First-principles data

Within DFT (r2SCAN), MnVAsSb [#156] is found to have a net spin moment of 1.12 μB/atom.

Within DFT-LDA, GeSc4Te7 [P-3m1] is found to have a harmonic average of the effective mass of holes over crystal directions of 0.392 m_0.

Within MACE-MPA-0 (machine-learned potential), HfZr5Au2Ag [#42] (+4.5% (001) biaxial strain, out-of-plane dimension fixed) is found to have a strain energy per atom of 60.12 meV atom⁻¹ and an average in-plane stress (tensile positive) of 8.748 GPa.

Within DFT (PBE), manganese sulfide (MnS) [#194] (constrained to the MnSe lattice) is found to have a maximum local spin moment of 4.014 Bohr magnetons. In experiments on unstrained MnS (Fm-3m), the ordered moment is 4.54 μB (powder, for Mn, 4.2 K, neutron diffraction).